{"formula": "FeIn12V3O28", "sg": "Imm2", "xc": "r2SCAN meta-GGA", "volume [Å³ per atom]": 11.9}
{"formula": "CaSiO3", "sg": "P212121", "xc": "r2SCAN meta-GGA", "calculated density [g/cm3]": 2.99, "E_compound − E_competing phases [meV per atom]": 80, "atomization energy per atom [eV/atom]": 6.25, "measured": "CaSiO3 (wollastonite (triclinic), P-1): density = 2.92 g/cm³ (293 K)"}
{"formula": "Ce-Ni-Rh compound Ce2NiRh3", "sg": "R-3m", "case": "(02-21)-oriented surface", "xc": "r2SCAN meta-GGA", "surface energy per unit area [J/m²]": 1.42}
{"formula": "Sr3GdRhO6 (strontium gadolinium rhodium oxide)", "sg": "R-3c", "xc": "r2SCAN, for its lowest face", "E_surf [J/m²]": 0.96, "E_vac − E_VBM for this surface [eV]": 2.80}
{"formula": "MoTe (molybdenum telluride)", "sg": "P63/m", "xc": "r2SCAN+rVV10", "particle elongation (Gibbs–Wulff construction)": 6.81, "particle flatness (Wulff model)": 1, "surface energy weighted by Wulff facet area fractions [J/m²]": 0.243, "nanoparticle formation energy (size 5 nm) [eV/atom]": -0.166, "sphericity of the Wulff shape": 0.67}
{"formula": "FeGeO3 clinopyroxene", "sg": "C2/c", "xc": "HSE06 hybrid DFT", "volume [Å³ per atom]": 11.5, "measured": "volume = 11.36 Å³/atom (diffraction)"}
{"formula": "NiZr2N2 (nickel zirconium nitride)", "sg": "I4/mmm", "case": "(001)-oriented surface", "xc": "r2SCAN meta-GGA", "r2SCAN E_ads(NH3, molecular) [eV]": -0.84}
{"formula": "Ti3Nb2C5 (titanium niobium carbide)", "sg": "C2/m", "case": "(31-2)-oriented surface", "xc": "r2SCAN meta-GGA", "surface energy per unit area [J/m²]": 1.61}
{"formula": "MnCo4Ga5", "sg": "P4/mmm", "case": "(100) surface", "xc": "r2SCAN meta-GGA", "surface energy per unit area [J/m²]": 1.99}
{"formula": "Cu-Au-Ga compound Cu2Au6Ga", "sg": "P42/mnm", "case": "neutral Cu vacancy (VCu), Cu-rich conditions", "xc": "r2SCAN meta-GGA", "formation energy E_f [eV]": 0.27}
{"formula": "Bi2O2(SO4)", "sg": "C2/c", "xc": "a learned potential, on slabs that it relaxed and DFT didn't", "mean surface energy γ of the equilibrium morphology (slabs relaxed by ML force field, not by DFT) [J/m²]": 0.57, "fractional contribution of the dominant facet family to the Wulff surface area, using MLFF-relaxed rather than DFT-relaxed slabs [%]": 25, "flatness of the Wulff polyhedron based on surface slabs relaxed only with a machine-learned force field": 1.03, "elongation of the equilibrium crystal shape from slabs relaxed with a machine-learned potential rather than DFT": 1.294, "sphericity Ψ of the Wulff construction from slabs optimized with a machine-learned interatomic potential and not with DFT": 0.94}
{"formula": "KSbO3", "sg": "Fd-3m", "xc": "r2SCAN+rVV10", "calculated density [g/cm3]": 4.85, "E_compound − E_competing phases [meV per atom]": 18, "atomization energy per atom [eV/atom]": 4.28}